First-principles data

We ran GGA-PBEsol on Pb2SnNbO6 (R3m) and found that its volume per atom is 14.2 Å^3/atom.
When Ti5Ru3 (P4/mmm) is calculated with HSE, the formation energy per atom is -0.75 eV/atom.
We ran BLYP on Ca3MgO (Pm-3m) and found that its formation energy per atom is -1.29 eV/atom.
When PtPdCo4 (F-43m) is calculated with r2SCAN+rVV10, the electronic DOS in a window of about ±0.4 eV centered on the Fermi energy is 0.933 states/eV per atom, the spin polarisation in the vicinity of the Fermi level is -71.56 % and the largest on-site spin moment is 2.083 μ_B.
When ordered CdBe2S2.5Se0.5 (R3m) is calculated with LDA+U, the volume per atom is 17.4 Å^3/atom.
We ran GGA-PBEsol on Ir2AgAuSn8 (I4/mmm) and found that its volume per atom is 22.9 Å^3/atom.
When VRh2Ir (P4/mmm) is calculated with GGA-PBEsol (remark: without LO-TO splitting), the top zone-centre optical mode is 234 cm⁻¹.
When PbMn2O6 (P-31m) is calculated with HSE12s (remark: not the ground state), the largest on-site spin moment is 2.784 μ_B.
When NaLaTiO4 (P4/nmm) is calculated with WC (remark: doubtful: it includes the strain energy of another functional's geometry), the formation energy per atom is -3.03 eV/atom.
When VRh3 (Pm-3m) (-2.4% uniaxial strain along [001]) is calculated with PET-MAD-S 1.6 (machine-learned potential), the volume per atom is 13.3 Å^3/atom. Measurements on unstrained VRh3 (Pm-3m) find a volume of 13.66 Å³/atom (diffraction).
We ran rMS-RPBEl on LaInC (P4/nmm) and found that its volume per atom is 24.8 Å^3/atom.
When LaScO3 (R-3) is calculated with r2SCAN+D3(BJ), the εs is 21.6. When LaScO3 (Pnma) is measured, the static permittivity is 30 (298 K).
We ran HSE on La2IrCuC (P4/mmm) and found that its electronic DOS in a window of about ±0.2 eV centered on the Fermi energy is 0.286 states/eV per atom.
We ran GGA-PBEsol on CaYSeS (R3m) and found that its stiffness matrix element C13 is 52.18 GPa, its stiffness matrix element C33 is 115.7 GPa, its stiffness matrix element C44 is 63.23 GPa, its νH is 0.239, its aggregate compressional wave velocity VP is 5.526 km s⁻¹ and its polycrystalline shear wave velocity is 3.235 km s⁻¹.
We ran r²SCAN on MgN6 (Fddd) and found that its maximum zone-centre vibrational frequency of the computational cell is 2261 cm⁻¹.
When VMo3Cu4Al4 (I4mm) (at 8 GPa) is calculated with r²SCAN (remark: without LO-TO splitting), the top zone-centre optical mode is 340 cm⁻¹.
When YAgS2 (P-421m) is calculated with PET-MAD-S 1.6 (machine-learned potential), the GH is 33.10 GPa, the isotropic Young's modulus in the Voigt–Reuss–Hill (VRH) scheme is 85.84 GPa, the stiffness matrix element C11 is 111.1 GPa, the stiffness matrix element C12 is 56.81 GPa, the stiffness matrix element C13 is 48.80 GPa and the stiffness matrix element C33 is 103.7 GPa.
We ran DFT-LDA on ZrIrPdAl (F-43m) and found that its electronic DOS in a window of about ±0.2 eV centered on the Fermi energy is 0.559 states/eV per atom and its average Fermi velocity is 4.454 10⁵ m/s.
We ran GGA-PBEsol on Mg4CdTe5 (I-4m2) and found that its formation energy per atom is -0.73 eV/atom.
We ran PET-OMat-S (machine-learned potential) on MgPb4Se2Te3 (R3m) and found that its formation energy per atom is -0.43 eV/atom.
We ran HSE on PtAu2In (P4/mmm) and found that its calculated Eg is 0.00 eV.
We ran r²SCAN on hexagonal delafossite ScCuO2 (-2% uniaxial deformation along [1-100]) and found that its ΔE vs. the undeformed cell is 3.001 meV per atom and its uniaxial tensile stress (negative in compression) is -3.780 GPa.
We ran r2SCAN+SOC on CuAgZnIn (F-43m) and found that its volume per atom is 16.1 Å^3/atom.
We ran PET-OMat-S (machine-learned potential) on BaPd (R-3m) and found that its volume per atom is 39.8 Å^3/atom.
We ran GGA-PBEsol on CsK4CuO2S (P4/mmm) and found that its lowest optical-branch frequency at the BZ center (negative for an imaginary mode) is 45.15 cm⁻¹.
We ran HSE on HfZrCo2Zn (C2) and found that its electronic DOS in a window of about ±0.4 eV centered on the Fermi energy is 0.535 states/eV per atom.
When BaCuSn (P63/mmc) is calculated with HSEsol+SOC, the electronic DOS in a window of about ±0.2 eV centered on the Fermi energy is 0.554 states/eV per atom.
When ordered Hg0.25Mg0.5Zn0.25Se0.25Te0.75 (Amm2) is calculated with HSE, the volume per atom is 31.1 Å^3/atom.
We ran GGA-PBEsol on CrBiO4 (C2/c) (remark: doubtful: it relaxed to a cell whose proportions differ from the given one's by over 8%) and found that its electronic DOS in a window of about ±0.4 eV centered on the Fermi energy is 0.357 states/eV per atom, its spin polarisation in the vicinity of the Fermi level is 82.41 %, its GH is 41.83 GPa, its isotropic Young's modulus in the Voigt–Reuss–Hill (VRH) scheme is 113.5 GPa, its largest on-site spin moment is 0.778 μ_B and its νH is 0.357.
When TiCuPt (P63/mmc) (on the lattice of TiIrPt) is calculated with DFT-LDA, the electronic DOS in a window of about ±0.2 eV centered on the Fermi energy is 0.778 states/eV per atom.
We ran GGA-PBEsol on CdGdNiGe2 (F222) and found that its cell parameter a is 5.778 angstrom, its unit-cell parameter b is 5.788 angstrom, its c is 10.83 angstrom, its density ρ is 8.689 g/cc, its mean nearest-neighbour distance is 2.610 angstrom and its mean nearest-neighbour (NN) distance of nickel for a coordination number of 4 is 2.532 angstrom.
We ran r²SCAN on In2AlGaP3As (Cm) (+1% biaxial strain in the (010) plane) and found that its cell parameter a is 8.183 angstrom, its unit-cell parameter b is 8.027 angstrom, its c is 5.816 angstrom, its density ρ is 4.296 g/cc, its mean nearest-neighbour distance is 2.451 angstrom and its shortest Al nearest-neighbour distance is 2.402 angstrom.